{"formula": "WZ GaAs (101̄0)", "case": "t_film = 13.8 Å", "experiment": "GaAs (cubic, F-43m): electron affinity 4.07 eV", "xc": "PBE0@PBE", "EA [eV]": 3.45}
{"formula": "Ba2LaNbO6", "sg": "C2/m", "case": "(010) surface, 12.3 Å film", "xc": "SevenNet-l3i5 (machine-learned potential)", "surface energy [J/m^2]": 0.87}
{"formula": "Sb4P3Cl3", "sg": "Pm", "xc": "PBE+D3(BJ)", "cell parameter a [angstrom]": 11.26, "lattice parameter b [angstrom]": 3.833, "cell parameter along the c axis [angstrom]": 11.56, "cell angle beta (conventional cell) [°]": 90.26}
{"formula": "Ta₂NbN₃", "sg": "#155", "case": "neutral tantalum vacancy, simulation box of 24 atoms", "xc": "r2SCAN", "mean outward NN displacement Δr around the defect [angstrom]": 0.116, "maximum host-atom displacement [angstrom]": 0.121}
{"formula": "TiNbInC", "sg": "#187", "case": "substitutional chlorine impurity at the carbon site, 1/8 substitution", "xc": "PBE", "cell parameter a [angstrom]": 3.178, "cell parameter along the c axis [angstrom]": 14.49, "mean distance between the dopant and its 6 nearest neighbours [angstrom]": 2.347, "change in average atomic volume [%]": 2.349}
{"formula": "HfTiO₄", "sg": "#7", "experiment": "HfTiO4 (orthorhombic alpha-PbO2 type, disordered, Pbcn): formation enthalpy -2034 kJ/mol (powder, 298 K, oxide-melt solution calorimetry with tabulated oxide enthalpies)", "xc": "MACE-MPA-0+D3(BJ) (machine-learned potential)", "formation energy from the elements [eV atom⁻¹]": -3.50}
{"formula": "GeSi₂N₄", "sg": "#74", "case": "neutral nitrogen vacancy (next to 1 Ge and 3 Si), 28-atom simulation cell, with respect to the elemental phases", "xc": "MACE-MPA-0 (machine-learned potential)", "E_f [eV]": 3.92}
{"formula": "rock-salt ZrN (110)", "sg": "#225", "case": "t_film = 8.1 Å", "experiment": "ZrN (Fm-3m): work function 3.9 eV", "xc": "PBEsol", "workfunction [eV]": 2.95}
{"formula": "Cd3ZnTeSe3", "sg": "R3m", "xc": "PBE+D3(BJ)", "remark": "doubtful: it includes the strain energy of another functional's geometry", "formation energy from the elements [eV atom⁻¹]": -0.50}
{"formula": "MoSeTe", "sg": "#8", "case": "2D form, 1L nanosheet", "xc": "PBE+D3(BJ)", "average nearest-neighbour interatomic distance [angstrom]": 2.600, "thickness between the outermost atoms [angstrom]": 3.499, "cell parameter a [angstrom]": 3.393}
{"formula": "Sc₄AlInN₆", "sg": "#12", "xc": "PET-OMat-S (machine-learned potential)", "arithmetic mean of the Voigt and Reuss shear moduli [GPa]": 127.4, "Hill-averaged Young's modulus [GPa]": 313.4, "highest Γ-point phonon frequency of the simulation cell [cm^-1]": 618.5, "ΔE_mix vs. Immm Sc₂AlN₃ and Immm Sc₂InN₃ [meV per atom]": 10.39, "Voigt-Reuss-Hill Poisson ratio ν_VRH": 0.230, "polycrystalline longitudinal sound velocity [km s⁻¹]": 8.546}
{"formula": "Ta₂O₅", "sg": "#59", "experiment": "Ta2O5 (Pmmm): volume 12.73 Å³/atom (diffraction)", "xc": "PET-MAD-S 1.6 (machine-learned potential)", "volume [Å3/atom]": 13.8}
{"formula": "Ta₃Ge₄Si₂ (001)", "sg": "#5", "case": "t_film = 6.7 Å", "xc": "PBEsol", "average nearest-neighbour interatomic distance [angstrom]": 2.623, "vertical distance between the film's topmost and bottommost nuclei [angstrom]": 4.932, "shortest nearest-neighbor distance [angstrom]": 2.577}
{"formula": "SnGeO₄", "sg": "#113", "case": "substitutional vanadium impurity at the tin site, x_V = 25%", "xc": "mBJ", "net spin magnetisation per cell [Bohr magnetons]": 1, "largest local magnetic moment (spin contribution) [Bohr magnetons]": 0.909}
{"formula": "SnSi₅C₆", "sg": "#156", "xc": "PBEsol", "computed max. energy gap near EF [eV]": 0.647, "computed E_LUMO − E_HOMO [eV]": 0.647}
{"formula": "Al₃GaN₄", "sg": "#221", "case": "substitutional magnesium impurity at the gallium site, 1/4 substitution", "xc": "PBEsol", "cell parameter a [angstrom]": 4.098, "mean distance between the dopant and its 6 nearest neighbours [angstrom]": 2.087, "change in average atomic volume [%]": 0.238}